| compound | symmetry | system | method | remark | result | expt. |
|---|---|---|---|---|---|---|
| ferrous fluoride | C2/m | - | HSE06 | not the ground state | largest on-site spin moment 3.613 μ_B | FeF2 (P42/mnm): ordered moment 4.05 μB (for Fe, at a low temperature) |
| CuMgP$_{2}$O$_{7}$ | C2/c | - | B1WC | - | largest on-site spin moment 0.757 μ_B | - |
| MnAu$_{2}$Ag$_{6}$(001) surface | C2/m | 6.0 Å thick | EV93 | - | largest on-site spin moment 4.032 μ_B | - |
| PdNiF$_{6}$(11-20) surface | R-3 | 12.3 Å thick | r2SCAN+rVV10 | - | largest on-site spin moment 1.703 μ_B | - |
| Si2N2O | Cmc21 | Na substituting for Si, 1 in 12 | r2SCAN | doubtful | largest on-site spin moment 0.575 μ_B | - |
| AgCrTiS$_{4}$ | I2$_{1}$2$_{1}$2$_{1}$ | - | r2SCAN | - | largest on-site spin moment 2.891 μ_B | - |
| neptunium(III) iodide(0001) surface | P6$_{3}$/m | 6.8 Å thick | PBEsol+SOC | not the ground state | largest on-site spin moment 3.758 μ_B; maximum absolute local orbital moment 4.784 μ_B | - |
| δ-manganese(II) orthogermanate(010) surface | - | 13.9 Å thick | r2SCAN | not the ground state; doubtful: the result may have an error that comes from the set-up or the analysis | largest on-site spin moment 4.337 μ_B | - |
| KRhF$_{6}$ | R-3 | - | HSE06 | - | largest on-site spin moment 1.194 μ_B | - |
| Mg2SiO4 | Fd-3m | Lu substituting for Mg, 1 in 8 | r2SCAN+D3(BJ) | doubtful: differences from other cells or methods may come from unequal k-meshes, smearings or other settings | largest on-site spin moment 0.192 μ_B | - |
| protactinium(IV) chloride | I4$_{1}$/amd | - | PBEsol | - | largest on-site spin moment 0.879 μ_B | - |
| α-NiMoO4 | C2/m | - | OFR2 | - | largest on-site spin moment 1.564 μ_B | ordered moment 1.45 μB (for Ni, 1.5 K, neutron powder diffraction) |
| CdCo$_{2}$F$_{6}$(10-10) surface | P-31m | 9.0 Å thick | PBEsol | - | largest on-site spin moment 2.608 μ_B | - |
| VSb$_{2}$Se$_{4}$ | C2/m | - | r2SCAN | - | largest on-site spin moment 2.635 μ_B | - |
| KFeSSe | P2 | - | r2SCAN | - | largest on-site spin moment 3.355 μ_B | - |
| K$_{2}$FeGeTe$_{4}$ | I-42m | - | MS0 | - | largest on-site spin moment 3.396 μ_B | - |
| Mn2VPO7 | Cm | neutral V interstitial, 33-atom cell | RS-DDH | - | largest on-site spin moment 4.600 μ_B | - |
| α-gallium(II) telluride | - | Ni-on-Ga substitution (site 1 of 3), 1/18 substitution | HSE06+D3(BJ) | - | largest on-site spin moment 1.149 μ_B | - |
| potassium chromite | C2/m | Pt-on-Cr substitution, 1/8 substitution | PBEsol | - | largest on-site spin moment 2.720 μ_B | - |
| Ti$_{2}$FeRh$_{5}$B$_{2}$ | P4/mbm | neutral vacancy on the B sublattice, calculated in a cell of 40 atoms | r2SCAN | - | largest on-site spin moment 3.476 μ_B | - |
| Sr$_{2}$CoTcO$_{6}$ | I4/m | - | HISS | not the ground state | largest on-site spin moment 2.707 μ_B | - |
| KNaSmNbO$_{5}$(100) surface | P4/nmm | 5.6 Å thick | HSE06 | - | largest on-site spin moment 4.868 μ_B | - |
| orthorhombic gadolinium nickelate(100) surface | - | 8.2 Å thick | PBEsol | - | largest on-site spin moment 6.852 μ_B | - |
| CuMnBiSe3 | P21/m | (010) surface, 5.9 Å film | r2SCAN+rVV10 | not the ground state | largest on-site spin moment 4.035 μ_B | - |
| K$_{3}$CrO$_{8}$ | I-42m | - | WC | - | largest on-site spin moment 0.938 μ_B | - |
| MnAgIn$_{2}$Se$_{3}$S | Cm | - | HSE06 | - | largest on-site spin moment 4.360 μ_B | - |
| Li2CoGeS4 | Pc | - | WC | - | largest on-site spin moment 2.151 μ_B | - |
| trirutile zinc tantalate | - | C-on-O substitution (site 1 of 2), x_C = 8.33% | HSE06 | doubtful: two programs disagree under PBEsol | largest on-site spin moment 1.036 μ_B | - |
| CaNi$_{4}$O$_{8}$ | R-3m | - | MGGAC | - | largest on-site spin moment 1.693 μ_B | - |
| orthorhombic MgSiN2 | Pna21 | Re substituting for Mg, 12.5% Re | PBEsol | doubtful: differences from other cells or methods may come from unequal k-meshes, smearings or other settings | largest on-site spin moment 0.410 μ_B | - |
| CuAlF$_{6}$ | R-3 | - | PBEsol+SOC | - | largest on-site spin moment 1.104 μ_B; maximum absolute local orbital moment 0.103 μ_B | - |
| YCuF$_{6}$ | R-3 | neutral O interstitial defect, calculated in a cell of 32 atoms | r2SCAN | - | largest on-site spin moment 1.268 μ_B | - |